Simulation summary

LDA gives tetragonal Sc5SiTe4 [I4/m, No. 87] (+4.5% biaxial strain in (001), no Poisson relaxation) a density of states within about 0.2 eV of the Fermi level of 0.674 states/eV per atom. In experiments on YbZn (Pm-3m), the volume is 23.90 Å³/atom (diffraction). HSE06 gives B2 YbZn a volume of 25.1 Å³/atom. r2SCAN+D3(BJ) gives tetragonal NbSiSe [P4/nmm, No. 129] (+1.6% (001) biaxial strain) a calculated band gap of 0.00 eV. LDA gives monoclinic ordered LiGaS1.5Te0.5 [C2, No. 5] a formation energy of -1.00 eV/atom. rev-vdW-DF2 gives Sn2Ge2SeTe3 [Pm] (+1.6% uniaxial strain along [010], other dimensions held) a hole mass (harmonic mean over directions) of 0.242 m_e, an energy relative to the unstrained cell of 1.341 meV/atom and a uniaxial stress, positive in tension of 0.986 GPa. r2SCAN predicts that orthorhombic Ti3Pd2PtGe2Si [Amm2, No. 38] (+1% uniaxial strain parallel to [001]) has a density of states within about 0.2 eV of the Fermi level of 0.482 states/eV per atom, an energy relative to the unstrained cell of 0.843 meV/atom and a uniaxial stress, positive in tension of 1.828 GPa. rev-vdW-DF2 gives orthorhombic Al3B4N4P3 [Imm2, No. 44] (remark: doubtful) a density of states within about 0.4 eV of the Fermi level of 0.147 states/eV per atom. MS0 gives triclinic Hg3STe2 [P1, No. 1] a hole mass (harmonic mean over directions) of 0.745 m_e. WC gives Cu2SrSe2 [P-3m1] an electron effective mass of 0.07 m_e. PBEsol gives tetragonal RbMgAs [P4/nmm, No. 129] an elastic constant C13 of 14.48 GPa, an elastic constant C33 of 33.77 GPa, an elastic constant C44 of 12.29 GPa, a Poisson's ratio (Hill average) of 0.222, a longitudinal speed of sound in a polycrystal of 3.673 km/s and a transverse speed of sound in a polycrystal of 2.195 km/s. rev-vdW-DF2 predicts that trigonal V2Sn3S6Se4 [P3m1, No. 156] (+1% uniaxial strain parallel to [11-20]) has a magnetic moment of 0.14 μB/atom. MEAM (force field) gives monoclinic Mn2Fe5Ni3 [P2/m, No. 10] (remark: without LO-TO splitting) a highest zone-center phonon of 280 cm-1. PET-OMat-S (machine-learned potential) predicts that rhombohedral CdGaBiSe [R3m, No. 160] has a bulk modulus of 37 GPa. PBEsol+SOC gives tetragonal Gd2MoO6 [I-42m, No. 121] (P = 16 GPa) a largest spin moment on one atom of 6.729 μB and a largest orbital moment on one atom, in size of 0.014 μB. PBEsol gives trigonal CsLiHgF6 [P-31c, No. 163] a density of states within about 0.4 eV of the Fermi level of 0.604 states/eV per atom. HSE06 gives monoclinic BeZnSiGeAs4 [C2, No. 5] (C2 ordering) a volume of 20.7 Å³/atom.